First-principles data

At the PBE level, an isolated sheet of Hf$_3$Se$_5$Te (+1.6% uniaxial strain along a shortest lattice vector) shows an average distance from each atom to its closest neighbor of 2.706 Å, a vertical distance between the top and bottom atoms of 3.390 Å, a minimum distance from Se to its nearest neighbors of 2.679 Å, a distance from Se to its farthest first-shell neighbor of 2.700 Å and an in-plane strain perpendicular to the loading direction of -0.286 %.
At the PBE level, TaVN$_2$ in P$\bar{3}$m1 shows a volume of 9.9 A^3/atom.
At the MACE-MPA-0 (machine-learned potential) level, NaAlGe in F$\bar{4}$3m shows a volume of 21.7 A^3/atom. Experimentally, NaAlGe (P4/nmm) has a volume of 21.46 Å³/atom (diffraction).
At the PBEsol level, ordered CoGe$_{0.4}$Si$_{0.6}$ in P4/mmm (at 2 GPa) shows a calculated E$_g$ of 0.00 eV.